{"formula": "Bi3O4Cl", "sg": "C2/c", "xc": "revPBE", "calculated band gap [eV]": 2.63, "lab value": "optical gap = 2.79 eV (at an unstated temperature, on a powder)"}
{"formula": "anglesite (PbSO4)", "sg": "Pnma, No. 62", "xc": "r²SCAN+D3", "remark": "of the electrons alone, at long wavelengths", "refractive index": 1.89, "birefringence": 0.0172, "lab value": "refractive index = 1.884 (anglesite, single crystal, at 589 nm, mean of the principal indices), size of the birefringence = 0.017 (anglesite, at 589 nm, gamma minus alpha)"}
{"formula": "diamond cubic Si", "sg": "Fd-3m", "xc": "vdW-DF-cx", "longitudinal speed of sound [km/s]": 8.71, "transverse speed of sound [km/s]": 5.18, "Debye temperature [K]": 624, "lab value": "longitudinal speed of sound = 9 km/s (cubic), transverse speed of sound = 5.84 km/s (approximate, anisotropic), Debye temperature = 645 K (cubic, single crystal)"}
{"formula": "AuI", "sg": "P42/ncm, No. 138", "xc": "HSEsol", "lattice constant a [Å]": 4.372, "lattice constant c [Å]": 13.937, "lab value": "a = 4.355, c = 13.709 Å (295 K, synchrotron powder XRD)"}
{"formula": "bromargyrite (AgBr)", "xc": "PBE", "isotropic shear modulus [GPa]": 8.58, "isotropic Young's modulus [GPa]": 24.0, "isotropic Poisson's ratio": 0.397, "elastic constant C11 [GPa]": 52.8, "elastic constant C12 [GPa]": 31.7, "elastic constant C13 [GPa]": 31.7, "lab value": "shear modulus = 8.8 GPa, Young's modulus = 24.7 GPa, Poisson's ratio = 0.398 (rock salt, 298 K, Hill average of single-crystal constants, ultrasonic pulse), C11 = 56.3 GPa (rock-salt, single crystal, 300 K), C12 = 32.7 GPa (NaCl type, single crystal, 300 K, adiabatic)"}
{"formula": "FeBaF4", "sg": "Cmc21, No. 36", "xc": "PBE", "volume [Å³/atom]": 15.8, "lab value": "volume = 15.33 Å³/atom (diffraction)"}
{"formula": "spinel Cr2CdSe4", "sg": "Fd-3m, No. 227", "xc": "rVV10", "lattice constant a [Å]": 10.926, "lab value": "a = 10.74 Å (cubic spinel, 300 K, X-ray diffraction)"}
{"formula": "Co2Na7O6", "sg": "C2/c, No. 15", "xc": "BLYP", "lattice constant a [Å]": 14.910, "lattice constant b [Å]": 5.846, "lattice constant c [Å]": 10.678, "cell angle β [degrees]": 104.77}
{"formula": "InTe", "sg": "Fm-3m, No. 225", "xc": "r²SCAN+D3", "remark": "the same as without the splitting, since it is a metal in r²SCAN+D3", "highest phonon at Γ with LO-TO splitting [cm⁻¹]": 88.1}
{"formula": "LiAlPO5H", "sg": "P-1, No. 2", "xc": "RPBE", "remark": "of the electrons alone, at long wavelengths", "refractive index": 1.65, "birefringence": 0.0314, "lab value": "refractive index = 1.623 (montebrasite, at 589 nm, middle principal value)"}
{"formula": "Cd12Ge17B8O58", "sg": "P-4", "xc": "vdW-DF2", "calculated least direct gap [eV]": 1.58}
{"formula": "NiCeC2", "sg": "Amm2, No. 38", "xc": "OFR2", "bulk modulus [GPa]": 163}